Compound & Space group & Case & experiment & Method & Remark & Result \\
\hline
non-defect O atom near the interface of a-InGa$_3$Zn$_2$O$_8$ with an a-Al$_2$O$_3$ overlayer & - & 3.0 Å into the amorphous Al2O3 from interface 1, total charge +1, reaction: O-H → H on another O, sought towards the channel's middle & - & HISS & one path at one site in one model; not checked against measurements & ΔE‡ (forward) 0.77 eV; reverse activation energy 0.44 eV; ΔE = E$_{final}$ − E$_{initial}$ 0.33 eV \\
RhSi & Pnma, #62 & suspended (001)-oriented film, 0.32 nm in thickness,, 4 atomic layers, both faces Si-terminated and cut 0.93 Å above the next Rh layer, 300 K, current along [010] & - & PBEsol + non-self-consistent spin-orbit coupling on rescaled r²SCAN geometries & not checked against measurements; the relaxation wasn't fully converged; functionals differ widely on its moments & ballistic conductance per width G/W at -0.2 eV relative to the Fermi level 3.53 G₀/nm; ballistic conductance per width G/W at -0.1 eV relative to the Fermi level 4.74 G₀/nm; ballistic conductance per width G/W at +0.1 eV relative to the Fermi level 4.53 G₀/nm; ballistic conductance per width G/W at +0.2 eV relative to the Fermi level 3.88 G₀/nm \\
gas-phase dissociative ionization e⁻ + InCl2(OtBu) → InCl2 + OtBu⁺ (rearranged) + 2 e⁻ & - & - & - & r²SCAN-D4//ωB97X-D3(BJ) & not checked against measurements & thermodynamic threshold (T = 0 K) 8.76 eV \\
Lu adatom on the Lu-terminated C15 Al$_2$Lu(100) surface & - & ideal cut, lowest-energy termination & - & r2SCAN meta-GGA & this method missed its lab check on pure metals' adatoms; its lowest form is Lu on Al's site plus Al adatom; uses lower magnetic states in which it wasn't relaxed; this ideal face wouldn't be stable in equilibrium & E$_m$ (slower of two perpendicular surface axes) 1.44 eV; activation energy of diffusion, formation plus migration (along the slower of two perpendicular surface axes, stoichiometric crystal at 300 °C) 1.91 eV; migration barrier counted from the lowest metastable state on its path (along the slower of two perpendicular surface axes) 0.91 eV; activation energy for migration along the faster of two orthogonal surface axes 1.09 eV; activation energy of diffusion, formation plus migration (along the faster of two perpendicular surface axes, stoichiometric crystal at 300 °C) 1.56 eV; migration barrier counted from the lowest metastable state on its path (along the faster of two perpendicular surface axes) 0.55 eV \\
a-SiO$_2$ surface at a coverage of 4.1 OH/nm² & - & band of the torsion of OH bonded to Si (mixed with the bend of OH bonded to Hf and Si; one mode per cell) at the reacting site before the step O-H* + (O)2HfCl2* → (O)3HfCl* + HCl (earlier: HfCl4 binds at O-H and loses Cl as HCl, then the grafted group loses Cl as HCl to another O-H), 1.5 nm² cell & - & r²SCAN+rVV10 & one small patch, and a learned potential made the glass & assigned motion's contribution to the vibrational band 54 % \\
ZnInGaO$_4$ & R3m, #160 & chromium replacing zinc (CrZn), ordered model, charge +2, 2 unpaired electrons, no free-carrier scattering, 1e20 defects/cm³ & - & r²SCAN + T-matrix and Boltzmann transport & this method missed its lab check on dopants that give free carriers; the defect's scattering is probably a little low; leaves out scattering by the defect's spin or reorientation; the real, disordered material conducts heat much less well & phonon thermal conductivity normal to the c-axis at 300 K 22.9 W/(m·K); κ$_L$ ∥ c at 300 K 17.3 W/(m·K) \\
gas-phase dissociative electron attachment e⁻ + GaPhCl2 → GaCl2 + Ph⁻ & - & - & - & r²SCAN-D4//ωB97X-D3(BJ) & not checked against measurements & thermodynamic threshold (T = 0 K) 2.55 eV \\
clean α-Al$_2$O$_3$(0001) & - & Cl atom (bonded to Al of the surface; one of 3 alike) of reacted PCl3 (split into P (on O) and 3 × Cl (on Al)), coverage 0.73 per nm² & - & HSE06 ΔSCF on r²SCAN+rVV10 geometries & its lab check passed, but had no case like this; other products may be lower & Cl 2p3/2 core-level binding energy (CLBE, from the surface's pre-adsorption vacuum level, aligned to one measured peak) 203.37 eV \\
electron ionization of gaseous SiH(NH$_2$)$_2$ with neutral loss of SiH(NH$_2$) to leave NH$_2$⁺ and 2 free electrons & - & - & - & r²SCAN-D4//ωB97X-D3(BJ) & not checked against measurements & thermodynamic threshold (T = 0 K) 13.98 eV \\
gas-phase cleavage of the parent ion SiFCl$_2$I⁺ into the fragment ion SiFCl$_2$⁺ and atomic I & - & - & - & ωB97M-V//ωB97X-D3(BJ) & not checked against measurements & ΔE$_{diss}$(0 K) 1.38 eV \\
N migration toward the interior of NiSi at its Ni/Si-terminated (111) facet & - & axes b < a < c, the most weakly bound atom of an adsorbed layer of 5.2 N atoms/nm² (4 per cell), with the others left on the surface, from its most stable site on the surface to that up to 2.15 Å deep & - & BEEF-vdW + harmonic transition-state theory on rescaled rev-vdW-DF2 geometries and vibrations & not checked against measurements; the layer reconstructs the surface, and other reconstructions may be lower & log₁₀(k/s⁻¹) at 200 °C -8.4; log₁₀(k/s⁻¹) at 300 °C -4.7; log₁₀(k/s⁻¹) at 400 °C -2.0 \\
(0001)-oriented β-Si$_3$N$_4$ with 6.0 NH$_2$ and 6.0 NH surface species per nm² & - & band of the rock of CH3 bonded to C (mixed with the rock of CH3 bonded to N; C-C stretch of CH3 bonded to C; the highest in wavenumber of 3 such; 2 modes per cell) at the reacting site after the step N-H* + Hf(NEtMe)4 → N-Hf(NEtMe)3* + HNEtMe, 1.5 nm² cell & - & DFT (PBEsol) & such values missed their lab check in r2SCAN+rVV10; the product may have lower forms & intensity-weighted band centre (harmonic) 1042 cm^-1 \\
an isolated pair of neutral Sr and Lu atoms & - & lowest electronic state found, relative to the separate atoms & - & scalar-relativistic MP2 & not checked against measurements & interaction energy at a separation of 0.45 Å 4422.3 eV; interaction energy at a separation of 0.6 Å 1653.6 eV; interaction energy at a separation of 0.7 Å 928.3 eV; interaction energy at a separation of 0.8 Å 556.5 eV; interaction energy at a separation of 0.9 Å 345.3 eV; interaction energy at a separation of 1 Å 218.3 eV \\
alpha-GaN & - & rhenium replacing gallium (ReGa), net spin 0 μB at charge +4 and 1 μB at charge +3 & - & r2SCAN meta-GGA & an unsure charge correction; one charge would lose its carrier to a band; such energies were too low in their lab check & vertical emission energy for radiative electron capture at charge state +4 2.01 eV; vertical photoionization energy for hole emission from charge state +4 0.35 eV \\
gas-phase dissociative electron attachment e⁻ + ZnHPh → ZnH + Ph⁻ & - & - & - & PBE0-D3(BJ)//ωB97X-D3(BJ) & not checked against measurements & thermodynamic threshold (T = 0 K) 2.45 eV \\
hexagonal La2O3 & P-3m1 & Ru migration by the interstitial mechanism, path: the lowest for long-range travel within one plane, charge +1 & - & HSE06 hybrid DFT & not checked against measurements & activation energy for migration 2.07 eV; volume of migration, defined as +∂E$_m$/∂p 14.9 Å^3 \\
clean, distorted cubic TaN(100) surface & - & reacted AsH3 (split into AsH2 (on Ta) and H (on Ta)), coverage 0.65 per nm² & - & r²SCAN on r²SCAN+rVV10 geometries & the thin slab distorts; the surface is metastable, as it has a lower form; other products may be lower & work function Φ of the adsorbate/substrate system 3.59 eV \\
amorphous hydrogenated silicon carbonitride (a-SiCN:H) containing 21 at.% hydrogen (Si$_{46}$N$_{32}$C$_{26}$H$_{28}$ model) & - & one Xe atom, at one cell's bottleneck, in a ring of 11 Si, 5 C and 6 N atoms, centred 1.83 Å from the nearest atom of the undisturbed glass, closest contact Xe to H 2.49 Å & - & r²SCAN+rVV10 & the glass is a bond-switching model & length of the jump through the saddle point 5.1 Å; maximum net host-atom displacement Δr$_{max}$ for the jump 0.4 Å; activation energy for that single hop out of the shallower well (coarser computational settings) 1.03 eV; hopping barrier for that one jump from its deeper minimum, using coarser settings 1.27 eV \\
CH$_3$C(O)CHC(CH$_2$)O* → CH$_3$CCHC(CH$_2$)O* + O* on the Si-terminated NiSi$_2$(111) surface & - & - & - & optB88-vdW//rev-vdW-DF2 & not checked against measurements & reaction energy with each species adsorbed separately 0.03 eV \\
single Sn atom on freestanding 1H-WSe$_2$ monolayer with two adjacent Se vacancies in the top Se layer & - & - & - & r²SCAN+rVV10 & not checked against measurements & activation energy for passing through the sheet from above, starting from the landing site 5.01 eV; ΔE‡ for upward passage through the sheet, relative to the landing site on the lower face 2.85 eV \\
clean TiN (100) facet & - & reaction Mo(PhEt)2 → C16H19Mo* + H* (by C-H scission, on the surface's metal atoms; Mo(PhEt)2 = bis(ethylbenzene)molybdenum) at a full inhibitor layer of butanethiol (bound by BuSH → C4H9S* + ½ H2; 5.6 per nm²), 1.78 nm² cell, gas at 10 Pa & - & transition-state theory on optB88-vdW//r²SCAN+rVV10 & not checked against measurements; a structure isn't fully relaxed; from a constrained structure, not a true saddle; its electronic state is in doubt; the final products' energy is unknown; the inhibitors move aside, over an unknown barrier; the reference layer relaxed to a lower form; with estimated vibrations & log₁₀ of the net reaction rate per surface site (s⁻¹) at 150 °C, side reactions ignored -45.7; log₁₀ of the net reaction rate per surface site (s⁻¹) at 250 °C, side reactions ignored -37.3; log₁₀ of the net reaction rate per surface site (s⁻¹) at 350 °C, side reactions ignored -31.6 \\
single gas-phase pair of neutral Tc and Cd atoms & - & lowest electronic state found, relative to the separate atoms & - & scalar-relativistic LDA & not checked against measurements & interaction energy at a separation of 2.4 Å -0.555 eV; interaction energy at a separation of 2.6 Å -0.832 eV \\
bismuth adatom on free-standing single-layer 1T-ZrSe$_2$ & - & - & - & dielectric-dependent range-separated hybrid r²SCAN & - & thermodynamically stable charge state with the Fermi level at mid-gap 1 e; most positive stable charge state 2 e; q$_{min}$ (stable charge states) 0.00 e \\
reaction Ru(chd)(CO)* → Ru(CO)* + chd* on Ru(10-11) & - & chd: 1,3-cyclohexadiene & - & harmonic transition-state theory on r²SCAN+rVV10//rev-vdW-DF2 & the same calculation in rev-vdW-DF2 missed its lab check on barriers; close to its periodic image, so may depend on the cell's size; the barrier may be too low, as DFT didn't follow the whole path; DFT didn't follow the whole path & lg(k$_{fwd}$/s⁻¹) at 200 °C -2.0; lg(k$_{fwd}$/s⁻¹) at 300 °C 0.6; lg(k$_{fwd}$/s⁻¹) at 400 °C 2.5; log10 of the reverse rate coefficient in s⁻¹ per surface site at 300 °C, for unit coverages of the reacting species 0.9 \\
process e⁻ + SiF$_3$(NiPr$_2$) → SiF$_3$ + NiPr$_2$⁻ (dissociative attachment, gas phase) & - & - & - & PBE0-D3(BJ)//ωB97X-D3(BJ) & not checked against measurements & thermodynamic threshold (T = 0 K) 3.67 eV \\
TiO$_2$ with a rutile-type crystal structure & - & (001) film clamped to the lattice of RhO2, space group P42/mnm & - & DFT-LDA & not checked against measurements & total-energy difference (strained minus stress-free cell) 57.4 meV per formula unit; in-plane stress (σ$_{xx}$ + σ$_{yy}$)/2 (tensile positive) -11.7 GPa; in-plane biaxial strain (tensile positive) -2.71 % \\
zincblende Si$_{0.5}$Ge$_{0.5}$ & - & technetium replacing silicon (TcSi), an ordered alloy, net spin 2 μB at charge +1 and 1 μB at charge 0 & - & HISS & - & generalized coordinate change ΔQ, charge states +1/0 1.05 amu^½ Å; peak atomic displacement for the +1/0 charge-state pair 0.05 Å \\
CH on Se's site in free-standing monolayer 1T-PtSe2 & - & - & - & rev-vdW-DF2 & such values missed their lab check & (+/0) CTL above the VBM -0.16 eV; (+/0) CTL below the CBM 1.46 eV; (+1/0) charge transition level relative to the vacuum level -6.02 eV; (0/-) CTL above the VBM 0.62 eV; (0/-) CTL below the CBM 0.68 eV; (0/-1) charge transition level relative to the vacuum level -5.24 eV \\
clean Si$_{0.75}$Ge$_{0.25}$(001)-(2×1) surface, pseudomorphically strained to Si (−1.0% strain) & - & reaction AsH3(g) → AsH2* + H* (dissociative adsorption) at the two atoms of one dimer (bare Ge and bare Ge), 2.36 nm² cell & - & rev-vdW-DF2//r²SCAN+rVV10 & r2SCAN+rVV10 missed its lab check on barriers; one random arrangement of the alloy; the adsorbed state is at another site & barrier height referenced to the adsorbed state 0.87 eV \\
In$_2$O$_3$ with an amorphous structure & - & O atom (bonded to 4 In; 3.02 Å from the defect) at an O vacancy holding one H (charge +1; as H on metal; the missing O was bonded to 3 In; nearest metals In at 1.6 Å, In at 2.2 Å, In at 2.4 Å, In at 3.1 Å and In at 3.8 Å) & - & LAK on r²SCAN geometries & such values missed their lab check; a learned potential made the glass; includes a lasting rearrangement of the glass & C_Q(¹⁷O) 1.85 MHz \\
MoN & Pnma, #62 & vacancy-mediated migration of copper, on Mo's site, paired with a vacancy of Mo, axes b < c < a & - & HSE06 on r²SCAN geometries & not checked against measurements; the perfect host can distort, which makes this less sure; a structure wasn't relaxed in its final electronic state; a hybrid on so coarse a k-mesh is unreliable in a metal; activation energies built on it missed their lab check & E$_m$ along [010] 2.52 eV; energy of the highest solute–vacancy exchange transition state above the lowest-energy solute–vacancy pair 2.52 eV \\
PtBr$_3$ & R-3, #148 & - & volume = 27.06 Å³/atom (diffraction) & rev-vdW-DF2 & - & cell volume per atom 27.5 Å³/atom \\